At the DFT (PBEsol) level, LuBiAl2O6 in Fm-3m shows a volume of 10.1 Å³ per atom.
At the SevenNet-0 (machine-learned potential) level, In3GaN3As in P3m1 (remark: doubtful: it relaxed to a cell whose proportions differ from the given one's by over 8%) shows a volume of 17.4 Å³ per atom.
At the PBE+D3(BJ) level, MgO in Fm-3m shows a volume of 9.3 Å³ per atom. Experiment gives it a volume of 9.34 Å³/atom (300 K, diffraction).
At the PBE+D3(BJ) level, strontiofluorite (SrF2) (-0.8% equibiaxial strain in (110)) shows a volume of 16.1 Å³ per atom. In experiments on unstrained SrF2 (Fm-3m), the volume is 15.54 Å³/atom (diffraction).
According to PET-OMat-S (machine-learned potential), Ta5Ge3 in I4/mcm ([110] axis strained uniaxially by +0.5%) has a volume of 16.8 Å³ per atom.
At the CHGNet 0.3.0 (machine-learned potential) level, SnO2 in P6222 (remark: doubtful: it relaxed to a cell whose proportions differ from the given one's by over 8%) shows a volume of 23.0 Å³ per atom. In experiments on SnO2 (P42/mnm), the volume is 11.91 Å³/atom (diffraction).
According to DFT (PBEsol), SrSnZr2O6 in P4/mmm has a volume of 14.1 Å³ per atom.
According to PET-OMat-S (machine-learned potential), B1 AlSb has a volume of 23.7 Å³ per atom. Experiment gives AlSb (F-43m) a volume of 28.86 Å³/atom (diffraction).